Computed values

tetragonal ordered Cd$_{0.25}$Mg$_{0.75}$S (I$\bar{4}$2m, No. 121) by MS2 => calculated energy gap 3.29 eV
Sr5Bi2OSe (P4/mmm) by PBEsol => B$_{0}$ 41 GPa
triclinic C$_{6}$H$_{10}$N$_{22}$O$_{4}$ (P$\bar{1}$, No. 2), 3 GPa by r²SCAN+D3(BJ) (remark: without LO-TO splitting) => highest optical phonon frequency at Γ 3561 cm^-1; vs measured: C6H10N22O4 (P-1) at ambient pressure: highest zone-centre phonon 3417 cm⁻¹ (infrared)
tetragonal La$_{2}$TaPt$_{4}$Si$_{3}$ (P$\bar{4}$m2, No. 115) by r2SCAN => ΔH$_{f}$ -1.07 eV per atom
orthorhombic BaPdS$_{2}$O (Cmcm, No. 63) by r²SCAN+D3(BJ)-ATM => V/N 20.0 Å3/atom
orthorhombic Mn$_{4}$GaZn (Cmmm, No. 65), lattice fixed to that of Mn$_{4}$GaAl by MGGAC => density of states N(E) averaged over approximately E$_{F}$ ± 0.2 eV 0.983 states/eV per atom
rhombohedral B$_{7}$As$_{3}$Sb$_{4}$ (R3, No. 146), biaxially strained by -3.6% in the (0001) plane, cell otherwise fixed by r2SCAN => direction-averaged hole mass m$_{h}$ (harmonic mean) 0.229 m_0, avg. in-plane stress (+ = tension) -13.68 GPa
CsGeSbCl6 (P312) by PBEsol (remark: doubtful) => direction-averaged hole mass m$_{h}$ (harmonic mean) 7.452 m_0
rhombohedral Mn$_{2}$Co$_{4}$AlGe (R$\bar{3}$m, No. 166) by optPBE-vdW => ΔH$_{f}$ -0.30 eV per atom
monoclinic C$_{2}$H$_{4}$N$_{2}$S$_{2}$ (P2$_{1}$/c, No. 14), 2 GPa by r²SCAN+D3(BJ) (remark: doubtful) => CBM effective mass 1.50 m_0
rhombohedral Fe$_{2}$NiB$_{3}$ (R32, No. 155) by PET-OMat-S (machine-learned potential) (remark: doubtful: the cell is unstable against strain in DFT) => arithmetic mean of the Voigt and Reuss shear moduli 100.9 GPa, modulus of elasticity (Hill average) 266.8 GPa, C11 300.3 GPa, C12 192.4 GPa, C13 214.6 GPa, C33 478.0 GPa
orthorhombic Mo$_{2}$WCo$_{5}$Ni$_{4}$ (Pmm2, No. 25) by v2-sregTM => density of states N(E) averaged over approximately E$_{F}$ ± 0.4 eV 1.137 states/eV per atom
antiperovskite Co$_{3}$CuN by HSE06 => lowest ω$_{opt}$(Γ) (< 0 if imaginary) 162.7 cm^-1
tetragonal ordered Sn$_{0.5}$Si$_{6.5}$Pb (P$\bar{4}$2m, No. 111) by SG4 (remark: without LO-TO splitting) => highest optical phonon frequency at Γ 473 cm^-1
trigonal TlMgSbBr$_{6}$ (P312, No. 149) by PBEsol => Θ$_{D}$ (elastic) 118.7 K
Ti3V3MoFe (R-3) by r2SCAN => density of states N(E) averaged over approximately E$_{F}$ ± 0.4 eV 1.133 states/eV per atom